DFT results

## orthorhombic GeS (space group Pnma), Ge migration by the vacancy mechanism, charge: 2, path: the easiest
r2SCAN+rVV10 on a learned potential's paths results
Em: 0.91 eV

## ilmenite zinc metastannate, neutral O monovacancy, oxygen-rich environment
r2SCAN results
formation energy: 4.13 eV

## CuInHfS4 (space group Imma), Cu vacancy
HSE06 results
(0/−) acceptor level above the valence band: 0.02 eV
(0/−) acceptor level below the conduction band: 1.28 eV

## Li₃NaSiO₄ (space group I4₁/a, #88), Na monovacancy, growth conditions most conducive to defect formation
r2SCAN with HSE06 band edges results
remark: further charges may be stable
defect formation energy E^f for a mid-gap Fermi level: -0.14 eV

## Ba2Si (space group Pnma), interstitial Si, in the growth that favours it most
r2SCAN with HSE06 band edges results
remark: further charges may be stable
formation energy (charge +2, Fermi level at VBM): 0.95 eV
formation energy (charge +1, Fermi level at VBM): 1.09 eV

## huntite (CaMg₃C₄O₁₂), (101̄1) facet, outermost layer O, subsurface O and C, from the bulk band edges
HSE06 results
valence band maximum below the vacuum level: 7.98 eV

## Ge₂Se₃ (space group R3̄m, #166)
r2SCAN+rVV10 results
exfoliation energy: 20.7 meV Å⁻²
exfoliation energy E_exf: 50 meV atom⁻¹
exfoliation energy from a more stable stacking: 22.9 meV Å⁻²
Fermi-level DOS of the isolated layer: 0.45 per eV per atom
monolayer work function: 5.15 eV

## Sn0.733Y0.267Te (space group Fm-3m), random alloy
r2SCAN+rVV10 results
remark: The cell didn't keep the structure that is given, since its atoms moved up to 1.8 Å from their sites and it was strained by 9%, so its values are those of a distorted form
average volume per atom: 33.4 Å³/atom

## monoclinic hafnium oxide, complex formed by an Y-on-Hf substitution and H at an interstitial site
HSE06 results
(+/0) donor level above the valence band: 0.27 eV
(+/0) donor level below the conduction band: 5.42 eV
(0/2−) transition level above the valence band: 4.29 eV
(0/2−) transition level below the conduction band: 1.39 eV

## AuAt (space group C2/m, #12)
r2SCAN+rVV10 results
exfoliation energy: 15.2 meV Å⁻²
exfoliation energy E_exf: 81 meV atom⁻¹
monolayer E_vac − E_VBM: 4.37 eV
electron affinity (EA) of a single layer: 2.95 eV

## Sr3CaHf4O12 (space group Pm), Al on Hf's site, site 2c at 0.99 0.25 0.47
r2SCAN with HSE06 band edges results
zero-phonon line for electron capture in charge state 0: 4.72 eV
lattice relaxation energy for electron capture by the 0 charge state: 1.22 eV
mean phonon energy ħω for electron capture at q = 0: 55 meV
lower bound on the Huang–Rhys factor S for electron capture in charge state 0: 22.2
classical barrier for electron capture by multiphonon emission at a center of charge 0: 2.50 eV
emission peak energy for radiative electron capture in charge state 0: 3.50 eV

## YBS3O12 (space group C2/c), N on O's site, site 8f at 0.03 0.25 0.88
r2SCAN with HSE06 band edges results
number of unpaired electrons in the +2 charge state: 1
number of unpaired electrons in the +1 charge state: 0.00
number of unpaired electrons in the 0 charge state: 1
number of unpaired electrons in the -1 charge state: 0.00

## Fe₂Ba₂LiN₃(110) slab (space group C2/c, #15), outermost layer N, subsurface Fe
r2SCAN results
N surface-atom displacement along the outward normal, referenced to the slab center: -0.97 angstrom

## RhSbP (space group P21/c), (100) surface, ending in Sb over Rh
r2SCAN results
E_vac − EF: 5.05 eV

## orthorhombic barium disilicide(001) slab (space group Pnma, #62), outermost layer Ba, subsurface 2 Si, from the bulk band edges
HSE06 results
EA: 1.95 eV
experimental value: BaSi2 (Pnma): electron affinity = 3.2 eV (film)

## Hf3ZrO8 (space group P-1), interstitial Hf
r2SCAN with HSE06 band edges results
number of unpaired electrons in the -2 charge state: 0.00

## GaLiNa₂As₂(010) slab (space group Cmce, #64), outermost layer Na, subsurface As, from the bulk band edges
HSE06 results
EA: 1.46 eV

## C16 RhZr₂(110) slab, outermost layer 2 Zr, subsurface Zr
r2SCAN results
E_vac − EF: 3.45 eV

## wurtzite beryllium oxide (space group P6₃mc, #186), complex formed by a B-on-Be substitution and H at an interstitial site
HSE06 results
total magnetisation (charge state +2): 0 Bohr magnetons
total magnetisation (charge state 0): 0 Bohr magnetons
total magnetisation (charge state -2): 0 Bohr magnetons

## ScCuSrTe₂S(011) slab (space group Cmcm, #63), outermost layer Cu, subsurface Te, from the bulk band edges
HSE06 results
valence band maximum below the vacuum level: 5.32 eV

## PtNiSr₃O₆(101̄1) slab (space group R3̄c, #167), outermost layer O, subsurface SrNi, from the bulk band edges
r2SCAN+U results
valence band maximum below the vacuum level: 4.20 eV

## monoclinic gallium oxide, complex formed by a C-on-O substitution and a Mg-on-Ga substitution
r2SCAN results
remark: the host may rearrange around C_O–Mg_Ga(+3)
binding energy of the complex for (C_O-Mg_Ga) (q = +3) formed from C_O (q = +4) + Mg_Ga (q = -1) (isolated defects minus complex): 1.14 eV

## Ti5NbC5 (space group C2/m)
r2SCAN results
shortest Ti–C distance: 2.04 angstrom
shortest Nb–C distance: 2.18 angstrom

## AgCd2GaS4 (space group I-42m), Cd vacancy
r2SCAN with HSE06 band edges results
remark: further charges may be stable
number of unpaired electrons in the +2 charge state: 0.00
number of unpaired electrons in the 0 charge state: 0.00
number of unpaired electrons in the -1 charge state: 1
number of unpaired electrons in the -2 charge state: 0.00